First-principles data

compound	space group	case	functional	remark	result	measured
In8CuCoPd2	P422	-	PET-OMat-S (machine-learned potential)	-	B0 68 GPa	-
ordered Mg0.5Zn0.5O	P3m1	(11-20) face, slab thickness = 9.9 Å	PBE+D3(BJ)	-	ionization potential 5.74 eV	-
InAgLi2	F-43m	neutral missing Li atom (next to 4 In and 4 Li), 32-atom supercell	WC	-	near-Fermi-level density of states (DOS, window half-width ≈ 0.4 eV) 0.339 states/eV per atom	-
chalcopyrite GaP0.5As0.5	I-42d	(1 1 0) face, slab thickness = 9.8 Å	PBEsol	-	⟨dNN⟩ 2.363 angstrom; z_max − z_min of the slab's atomic positions 8.349 angstrom; minimum interatomic distance 2.316 angstrom	-
SiGe2N4	P21/m	neutral missing N atom (site 4 of 4), 28-atom simulation cell, with respect to the elemental phases	PBEsol	doubtful	E_form 2.75 eV	-
TiC (titanium carbide)	P63/mmc	(0001) face, slab thickness = 17.2 Å	PW91	-	near-Fermi-level density of states (DOS, window half-width ≈ 0.2 eV) 0.149 states/eV per atom	-
Si2SnGe	Pmm2	Sb substituting for Si (next to 4 Sn), 1 in 12	r2SCAN+rVV10	doubtful: it includes the strain energy of another functional's geometry	ΔE_sub 0.51 eV	-
ordered Zr0.5Ti0.5Si	Pmn21	-	PBEsol	-	lattice constant a 3.702 angstrom; length of lattice vector b 6.696 angstrom; c-axis length 5.140 angstrom; theoretical density 5.090 g/cc; ⟨dNN⟩ 2.526 angstrom; minimum interatomic distance 2.428 angstrom	-
NiSi (nickel monosilicide)	-	slab model of the (001) surface, ~11 Å thick, outermost Ni replaced by Co	PBE	-	work function φ 4.46 eV	-
GaLaMg	P-62m	-	PET-OMat-S (machine-learned potential)	-	single-crystal elastic constant C44 42.76 GPa	-
ordered Sn0.2Si0.3Ge0.5	Cm	neutral missing Si atom (site 1 of 3), 30-atom supercell	PBE	-	avg. 1NN radial relaxation around the defect (+ outward, − inward) -0.531 angstrom; largest displacement of a host atom 2.001 angstrom	-
TaBiS4	Cm	atomically thin sheet, 1L	PBE	-	work function φ 6.14 eV	-
TiO2 (titanium dioxide)	P3221	-	PBEsol	-	lattice constant a 5.712 angstrom; c-axis length 6.273 angstrom; theoretical density 2.245 g/cc; ⟨dNN⟩ 1.808 angstrom; minimum interatomic distance 1.808 angstrom	TiO2 (phase not stated): density = 4.26 g/cm³ (theoretical density)
NbTiO4	Cmmm	(1 0 0) face, slab thickness = 13.2 Å	PET-OMat-S (machine-learned potential)	-	surface energy σ 0.50 J/m²	-
PdPtFe2	Pmmm	(1 1 0) face, slab thickness = 6.5 Å	WC	-	magnetization M 1.72 Bohr magnetons per atom	-
W2S3Se	P-3m1	neutral Se vacancy, 36-atom cell, from the pure elements	PET-OMat-S (machine-learned potential)	doubtful: it includes the strain energy of another functional's geometry	E_form 2.48 eV	-
NiFeB2	Pmn21	(0 1 0) face, slab thickness = 15.3 Å	LDA	doubtful	work function φ 4.53 eV	-
tetragonal Heusler Rh2FeSb	-	(1 0 0) face, slab thickness = 6.1 Å	PBE	-	near-Fermi-level density of states (DOS, window half-width ≈ 0.2 eV) 0.920 states/eV per atom; spin polarization around the Fermi energy -15.66 %; largest local spin magnetic moment μ_spin 3.001 μB	-
ordered Hf0.5Zr0.5SiO4	I-4m2	neutral H in an interstitial position, 36-atom supercell	AM05	-	calculated largest energy gap near the Fermi level 4.588 eV; calculated energy gap between occupied and unoccupied states 0.000 eV	-
CuPt	C2/m	(1 0 0) face, slab thickness = 6.6 Å	PBEsol	-	work function φ 4.77 eV	-
ordered Sc0.5In0.5N	-	slab model of the (11-20) surface, around 8 Å thick, {110} surface in the parent cubic setting, substitutional Sb on the outermost N sites	PBEsol	-	calculated bandgap energy 0.00 eV	-
gamma-Ge3N4	Fd-3m	Al substituting for Ge (4-fold site), 1 in 12	r²SCAN	-	net spin magnetic moment per cell 1 μB; largest local spin magnetic moment μ_spin 0.082 μB	-
GeSc2Se2Te2	Imm2	(0 1 0) face, slab thickness = 5.7 Å	PBE	doubtful: it includes the strain energy of another functional's geometry	surface energy σ 0.18 J/m²	-
BiNiPdSb	P3m1	(11-20) face, slab thickness = 8.3 Å	PBE	-	work function φ 4.47 eV	-
NbAs (niobium arsenide)	I41md	(1 0 0) face, slab thickness = 3.4 Å	PBEsol	doubtful: the cells may differ in a second way, such as a distortion that only some of them made, so their differences needn't come from the stated change	surface energy σ 2.02 J/m²	-
ZrSiC2	R3m	(11-20) face, slab thickness = 9.9 Å	r²SCAN	-	surface energy σ 1.26 J/m²	-
TiHfN	Cmmm	O on the N site (next to 4 Hf and 2 Ti), 1 out of 8	PBE	-	lattice constant a 7.039 angstrom; length of lattice vector b 7.548 angstrom; c-axis length 3.149 angstrom; mean dopant–neighbour distance over the 6 closest atoms 2.213 angstrom; change in average atomic volume 0.018 %	-
HfB2 (hafnium diboride)	Cmmm	-	LDA	-	near-Fermi-level density of states (DOS, window half-width ≈ 0.4 eV) 0.094 states/eV per atom	-
GeSb2Te4 (GST124)	-	atomically thin sheet	r²SCAN	-	calculated largest energy gap near the Fermi level 0.509 eV; calculated energy gap between occupied and unoccupied states 0.509 eV	-
Zn4AgNi3	Cmmm	(0 1 0) face, slab thickness = 6.0 Å	PBEsol	-	surface energy σ 2.00 J/m²	-
NiPtGeSi	Pmn21	-	PBE	-	near-Fermi-level density of states (DOS, window half-width ≈ 0.2 eV) 0.287 states/eV per atom	-
calcium chromite spinel	-	-	MACE-MPA-0 (machine-learned potential)	-	volume 12.2 Å3/atom	CaCr2O4 (Pmmn): volume = 11.79 Å³/atom (diffraction)